First-principles data

Within DFT (r2SCAN), Mg7ReO6(O2)5 in P1 is found to have a net spin moment of 0.04 μB/atom. Within DD-RSH-CAM with spin-orbit coupling, Ba2Sc2O5 in Ima2 is found to have a calculated band gap Eg of 5.44 eV. The (111) surface of Cu3AsS4 in P-43m was studied in DFT (r2SCAN) (remark: on the S side of (111), next to S), where its r2SCAN dissociative adsorption energy of NH₃ (adjacent fragments) equals 0.76 eV. Within DFT (r2SCAN), HoAu₂Zn₉ in I4₁/amd is found to have a mass per unit volume of 9.94 g cm⁻³, an energy relative to the most stable decomposition products of 4 meV atom⁻¹ and a density of states at the Fermi energy of 0.22 per eV per atom. Within DFT (r2SCAN), HfWRe(100) in Imma is found to have an E_surf of 3.26 J/m2. LuCuTe₂ in P3m1 was studied in r2SCANh, where its calculated direct band gap equals 2.32 eV, its calculated band gap with SOC equals 1.17 eV, its mass per unit volume equals 7.46 g cm⁻³ and its energy relative to the most stable decomposition products equals 29 meV atom⁻¹. Ta₈Ir in I4/mmm was studied in DFT (r2SCAN), where its net spin moment equals 0.00 μB/atom. Within DFT (r2SCAN), Mn₂Al₅ in P6₃/mmc (non-spin-polarized) is found to have a ΔHf of -0.06 eV atom⁻¹. BaMg8Zn15S24 in P1 was studied in r2SCANh, where its ΔHf equals -1.26 eV atom⁻¹. beta-tin in I4₁/amd was studied in r2SCAN+rVV10, where its average volume per atom equals 27.1 Å³ per atom. In experiments on it, the volume is 27.06 Å³/atom (298 K, diffraction). CaHPO4 in P1 was studied in r2SCAN+U ΔSCF, scaled to measurement, where its estimated lowest 4f→5d absorption energy of Ce³⁺ equals 3.80 eV. Within r2SCAN+rVV10, NbGa₁₅Bi₈P₈ in C2 is found to have a net spin moment of 0.00 μB/atom. Ge₃TeSe₂ in P3̄m1 was studied in r2SCAN+rVV10, where its bulk modulus B0 equals 31 GPa. VCoAs in Pnma was studied in DFT (r2SCAN), where its maximum magnetic moment on an individual atom equals 1.70 Bohr magnetons and its μ_0M_s equals 0.00 T. Within DFT (r2SCAN), PtS in P42/m is found to have a ΔHf of -0.51 eV atom⁻¹. Experiment gives PtS (cooperite, P42/mmc) a formation enthalpy of -81.6 kJ/mol. Within DFT (r2SCAN), the (211) surface of Sc2Zn2In in P4/mbm is found to have an E_surf of 1.36 J/m2.